## Zr3Bi2Sb (space group #63), -1.5% strain applied along the [010] axis
LDA results
density of electronic states g(E) within roughly 0.4 eV on either side of the Fermi level: 0.652 states/eV per atom

## Cu4O3 (space group #141), -1.5% strain applied along the [100] axis
PBEsol results
density of electronic states g(E) within roughly 0.4 eV on either side of the Fermi level: 0.443 states/eV per atom
spin polarization near the Fermi level: 4.16 %
largest single-site spin moment (m_max): 0.289 Bohr magnetons
expt.: unstrained Cu4O3 (I41/amd): ordered moment 0.46 μB (single crystal, for Cu, single-crystal neutron diffraction)

## LaCo3CuC (space group #191)
PBEsol results
density of electronic states g(E) within roughly 0.4 eV on either side of the Fermi level: 0.919 states/eV per atom

## Co2PdSe4 (space group #2), C2/m ordered phase
PBEsol results
density of electronic states g(E) within roughly 0.4 eV on either side of the Fermi level: 0.671 states/eV per atom

## Ti2Co5NiAl4 (space group #139), +0.5% strain applied along the [001] axis
BLYP results
density of electronic states g(E) within roughly 0.4 eV on either side of the Fermi level: 0.681 states/eV per atom

## Ba3EuTi4O10 (space group I4/mmm)
PBEsol results
density of electronic states g(E) within roughly 0.4 eV on either side of the Fermi level: 0.683 states/eV per atom
spin polarization near the Fermi level: 46.09 %
Hill-averaged shear modulus G_H: 75.00 GPa
Young's modulus E in the Hill approximation: 189.8 GPa
elastic stiffness constant C11: 304.9 GPa
elastic stiffness constant C12: 108.2 GPa

## TaNb2Ni2Al7 (space group #8), -1.5% strain applied along the [010] axis
PBEsol results
density of electronic states g(E) within roughly 0.4 eV on either side of the Fermi level: 0.604 states/eV per atom
E_strained − E_unstrained: 2.878 meV/atom
tension-positive uniaxial stress: -4.157 GPa

## V4MoSi3C8 (space group #156)
PBEsol results
density of electronic states g(E) within roughly 0.4 eV on either side of the Fermi level: 0.525 states/eV per atom

## Sn4SbAs2 (space group #42)
PBEsol results
density of electronic states g(E) within roughly 0.4 eV on either side of the Fermi level: 0.362 states/eV per atom

## Ba4NiBiO8 (space group #65), +3% strain applied along the [001] axis
r2SCAN results
density of electronic states g(E) within roughly 0.4 eV on either side of the Fermi level: 0.156 states/eV per atom
E_strained − E_unstrained: 6.326 meV/atom
tension-positive uniaxial stress: 4.372 GPa

## GeAs2S2Te2 (space group #25), under 0.5 GPa
r²SCAN+D3(BJ) results
remark: doubtful
density of electronic states g(E) within roughly 0.4 eV on either side of the Fermi level: 0.320 states/eV per atom

## Ru4Co2NiAl7 (space group #12)
PBEsol results
density of electronic states g(E) within roughly 0.4 eV on either side of the Fermi level: 0.482 states/eV per atom
Hill-averaged shear modulus G_H: 121.1 GPa
Young's modulus E in the Hill approximation: 303.5 GPa
Poisson's ratio from the Hill-averaged bulk and shear moduli: 0.253
longitudinal acoustic velocity (polycrystalline average): 7.071 km s⁻¹
v_t (polycrystal): 4.064 km s⁻¹

## U4Te3O4 (space group #139), +1.5% strain applied along the [001] axis
PBEsol results
remark: doubtful
density of electronic states g(E) within roughly 0.4 eV on either side of the Fermi level: 1.768 states/eV per atom
spin polarization near the Fermi level: 93.65 %

## Cu3SbSe4 (space group #42)
SCAN+rVV10 results
density of electronic states g(E) within roughly 0.4 eV on either side of the Fermi level: 0.340 states/eV per atom

## VWO5 (space group #15)
r2SCAN results
density of electronic states g(E) within roughly 0.4 eV on either side of the Fermi level: 0.389 states/eV per atom

## WAlO4 (space group #71), under 20 GPa
rSCAN results
remark: doubtful: the cells may differ in a second way, such as a distortion that only some of them made, so their differences needn't come from the stated change
density of electronic states g(E) within roughly 0.4 eV on either side of the Fermi level: 0.462 states/eV per atom